Simulation summary

According to PET-OMAD-S (machine-learned potential), a neutral vacancy on the yttrium sublattice (next to 12 Cu, 1 Mg and 3 Y) in MgY3Cu8 [Cm] (36-atom cell, from the pure elements) has a defect formation energy of 0.85 eV.
At the SevenNet-l3i5+D3(BJ) (machine-learned potential) level, a neutral native arsenic interstitial in As2OS2 [P1] (30-atom cell, from the pure elements) shows a defect formation energy of 1.22 eV.
At the r²SCAN level, substitutional phosphorus on the oxygen site in Ba3SiO [Imma] (1 in 6) shows a unit cell dimension a of 7.690 Å, a b of 11.08 Å, a unit cell dimension c of 7.654 Å, a mean dopant–neighbour distance over the 6 closest atoms of 2.995 Å and a relative variation of the volume per atom of 5.609 %.
At the r²SCAN level, substitutional iodine on the tellurium site (site 1 of 3) in Mg2CdTe3 [Cc] (1 in 18) (remark: doubtful) shows a substitutional energy of 1.35 eV.
At the HSE06 level, Ba2SrPd [Immm] shows a density of states within about 0.2 eV of the Fermi energy of 0.518 states/eV per atom.
According to HSE06, a (110)-oriented film of Mg3Ir2Ag (about 11 Å thick (on the ordered crystal's own axes), with Cu for the outermost Ag) has a density of states within about 0.2 eV of the Fermi energy of 0.260 states/eV per atom.
At the PBEsol level, Pb substituting for Sn (site 3 of 3) in SnSiGe2 [Pmm2] (25% Pb) shows a theoretical energy of the lowest unoccupied state relative to the highest occupied state of 0.000 eV.
At the r²SCAN level, a (11-20)-oriented surface of V2ZnN [R-3m] (8.6 Å film) shows a theoretical energy gap of 0.00 eV.
According to optPBE-vdW, a (100)-oriented surface of BaIn2Ir4Sn4 [I-42m] (10.6 Å film) (remark: doubtful: it includes the strain energy of another functional's geometry) has a surface energy per unit area of 1.55 J/m^2.
Experimentally, FeAsO4 (P21/c) has a = 5.012 Å (neutron powder diffraction, on the paper's own axes). At the r²SCAN level, monoclinic iron(III) arsenate (remark: not the ground state) shows a unit cell dimension a of 5.044 Å, a b of 8.142 Å and a unit cell dimension c of 7.969 Å.
At the DD-r2SCANH level, substitutional beryllium on the copper site (site 1 of 5) in Cu2WO4 [P-1] (1 in 8) (remark: doubtful: the result may have an error that comes from the set-up or the analysis) shows a max. atomic spin moment ms of 0.405 μB.
At the PET-OMat-S (machine-learned potential) level, a (11-20)-oriented surface of Cd3ZnS4 [R3m] (8.1 Å film) shows a surface energy per unit area of 0.32 J/m^2.
At the SevenNet-l3i5 (machine-learned potential) level, substitutional tellurium on the chlorine site (site 4 of 4) in Li3CuCl4 [R3m] (1 in 16) shows a substitutional energy of 2.85 eV.
According to PBEsol, substitutional zinc on the platinum site in L12 CrPt3 [Pm-3m] (1 in 24) has a substitutional energy of -0.46 eV.
At the r²SCAN level, WMo2Al8 [C2/m] shows a heat of formation of -0.32 eV atom⁻¹.
According to PBEsol, substitutional titanium on the bismuth site in Bi2S3O12 [C2/c] (1 in 4) (remark: doubtful: differences from other cells or methods may come from unequal k-meshes, smearings or other settings) has a max. atomic spin moment ms of 0.761 μB.
At the r²SCAN level, a neutral vacancy on the niobium sublattice (site 5 of 5) in Nb14MoIn [P4/mmm] (32-atom cell) shows a maximum displacement of a host atom from its unrelaxed position of 0.162 Å.
At the HSE06 level, a (11-20)-oriented surface of MgCd4S2Te3 [R3m] (8.8 Å film) shows a theoretical minimum direct energy gap of 2.341 eV.
According to PBEsol+DMFT, substitutional chromium on the iron site in Fe3Te8 [R-3] (1 in 9) has a maximum dynamically screened moment of a d shell in the paramagnetic state of 3.482 μB and a maximum equal-time d-shell moment of 3.687 μB.
At the LDA level, a (110)-oriented surface of full-Heusler TiFe2Si (6.0 Å film) (remark: doubtful: it includes the strain energy of another functional's geometry) shows a surface energy per unit area of 3.07 J/m^2.
According to PBEsol, Ti3Mo2Al [P4/mmm] has a density of states within about 0.2 eV of the Fermi energy of 0.989 states/eV per atom, an isotropic shear modulus μ (Hill approximation) of 40.62 GPa, a VRH Young's modulus of 112.0 GPa, an elastic tensor component C11 of 239.4 GPa, an elastic tensor component C12 of 123.0 GPa and an elastic tensor component C13 of 110.4 GPa.
At the WC level, Au substituting for Cu in CuF3 [R-3c] (1 in 8) (remark: doubtful: it includes the strain energy of another functional's geometry) shows a substitutional energy of 1.45 eV.
At the r2SCAN+SOC level, the (100) surface of Bi2CuO4 [I4/mmm] (3.9 Å film) (remark: doubtful: it includes the strain energy of another functional's geometry) shows a surface energy per unit area of 0.65 J/m^2.
According to PBEsol, Ag substituting for Na in NaHf2N3 [P-3m1] (1 in 4) has a theoretical widest DOS gap near the Fermi level EF of 1.509 eV and a theoretical energy of the lowest unoccupied state relative to the highest occupied state of 1.509 eV.